DFT results

Within HSEsol, CsCrP2Se7 (C2) (under an applied pressure of 1.5 GPa) is found to have a net magnetization of 0.3 μ_B/atom.
VNb2TaO8 (Pm) ([010], [100] shear strain component = +6.75%) was studied in r2SCAN meta-GGA, where its net magnetization equals 0.2 μ_B/atom.
KLaCrO3 (C2) (ε_biax = +0.8% in the (001) plane) was studied in HSE06 hybrid DFT, where its net magnetization equals 0.0 μ_B/atom.
Within r2SCAN meta-GGA, Pb3Mn2O6 (R-3c) is found to have a net magnetization of 0.2 μ_B/atom.
NbWV2S8 (P-6m2) (spin-polarized, FM) was studied in DFT-LDA, where its net magnetization equals 0.0 μ_B/atom.
Within WC, Ni3Au (Pm-3m) is found to have a net magnetization of 0.4 μ_B/atom. Experimentally, Ni0.75Au0.25 (alloy, Fm-3m) has a saturation moment per atom of 0.32 μB (quenched solid solution, from saturation magnetisation extrapolated to 0 K).
Within r2SCAN meta-GGA, åkermanite-type Sr2CoSi2O7 is found to have a net magnetization of 0.0 μ_B/atom. In the lab, it shows a saturation moment per atom of 0.2917 μB (single crystal, in a saturating field, 2 K, high-field magnetization up to 32 T).
Within DFT (PBEsol), MgCd3Mn4O8 (P3m1) (remark: not the ground state) is found to have a net magnetization of 1.2 μ_B/atom.
FeCoNi2 (Pmm2) (uniaxial strain ε = +0.5% along [001]) was studied in DFT-LDA, where its net magnetization equals 1.4 μ_B/atom.
Within DFT (PBE), Sr3Ru2SnO9 (Cmmm) (ε_biax = +1.5% in the (001) plane) is found to have a net magnetization of 0.3 μ_B/atom.
Within PBE+U, Na2BaV2O7 (Cmcm) is found to have a net magnetization of 0.0 μ_B/atom.
Within DFT (PBEsol), BaCoF4 (Cmc21) ((001) in-plane biaxial strain of +1%, no out-of-plane cell relaxation) is found to have a net magnetization of 0.5 μ_B/atom.
La4Mn3FeSi4 (Pmm2) (+3% biaxial strain in the (001) plane) was studied in DFT (PBEsol), where its net magnetization equals 0.4 μ_B/atom.
Within HSE06 hybrid DFT, an atomically thin sheet of cerium tritelluride (CeTe3) (biaxially strained in plane by +2%) is found to have a net magnetization of 0.2 μ_B/atom.
Sr2MgMn2F10 (C2/m) was studied in r2SCAN meta-GGA, where its net magnetization equals 0.0 μ_B/atom.
Li2Fe4OF8 (Cc) was studied in r2SCAN meta-GGA, where its net magnetization equals 0.0 μ_B/atom.